Computed values

[PET-OMat-S (machine-learned potential)] ordered Ge0.5Si2.5N4 in Pm, no. 6: atomic volume = 10.9 Å^3/atom
[PET-OMat-S (machine-learned potential)] Fe2Co3Pd3 in P4mm, no. 99: isotropic shear modulus μ (Hill approximation) = 71.26 GPa, polycrystalline Young's modulus (Hill) = 181.5 GPa, C11 = 186.6 GPa, C12 = 99.43 GPa, C13 = 109.4 GPa, C33 = 192.8 GPa
[GGA-PBEsol] ordered Mg0.25Zn0.75Te in P3m1, no. 156, with the lattice vectors of CdZn3Te4: theoretical Eg^dir = 1.050 eV; vs observed: unstrained Mg0.25Zn0.75Te (alloy, F-43m): band gap = 2.4 eV (UV-vis-NIR transmittance)
[GGA-PBEsol] NbZrGe2O8 in P-4m2, at 6 GPa: dilatation ΔV/V = -3.469 %
[GGA-PBEsol] Sr2HgGa2O6 in R-3m, no. 166, with the lattice vectors of Ba2HgGa2O6: avg. NN distance rNN = 1.963 angstrom, mean Sr-site bond distance (CN = 3) = 2.474 angstrom
[revTPSS] AuNiSn2 in P-3m1, no. 164 (remark: doubtful: it includes the strain energy of another functional's geometry): formation energy per atom = -0.27 eV/atom
[PET-OMat-S (machine-learned potential)] Ni4HgGe in P-6m2 (remark: without LO-TO splitting): top zone-centre optical mode = 272 cm^-1
[r²SCAN] Bi4N3F3 in C2/m (remark: doubtful: it includes the strain energy of another functional's geometry): formation energy per atom = -0.68 eV/atom
[GGA-PBEsol] zinc germanium nitride (ZnGeN2) in R3m, no. 160: C44 = 70.18 GPa
[LDA] IrCu6Al in R-3m, no. 166, biaxial ε∥ = -1%, (0001) plane: density of states N(E) averaged over approximately EF ± 0.2 eV = 0.494 states/eV per atom, strain energy per atom = 2.822 meV per atom, mean in-plane normal stress in the tension-positive convention = -3.659 GPa
[PW91] Ta3Se8 in R-3, no. 148, with the lattice vectors of Ir3Se8: density of states N(E) averaged over approximately EF ± 0.4 eV = 0.571 states/eV per atom
[GGA-PBE] FeCrO3 in R32: atomic volume = 9.9 Å^3/atom